Computed values

Compound & Symmetry & System & Method & Result & observed \\
\hline
Ag3RbS2 & P-4m2 & at 0.5 GPa & DFT-r2SCAN & volume 23.4 Å³ per atom & Ag3RbS2 (C2/m) at ambient pressure: volume = 23.08 Å³/atom (diffraction) \\
Hf2SnS4Se2 & P-3m1 & - & SCAN+rVV10 & formation energy -1.32 eV per atom & - \\